When Ni$_3$Fe$_3$Sn$_2$ [P-6m2] is calculated with MACE-MPA-0 (machine-learned potential), the volume is 13.6 Å³/atom. We ran r2SCAN on Si$_5$C$_3$ [Pm] (at 3 gigapascals) and found that its volume is 11.4 Å³/atom. When L21 MnFe$_2$Al is calculated with PBEsol, the magnetic moment is 0.51 μB/atom. Experiment gives MnFe2Al (Fm-3m) a saturation moment per atom of 0.395 μB (magnetization). We ran HSE06 on ordered Cd$_{0.5}$Zn$_{0.5}$S [P3m1] (biaxial ε$_∥$ = -2.4%, (0001) plane) and found that its calculated smallest direct gap is 2.380 eV.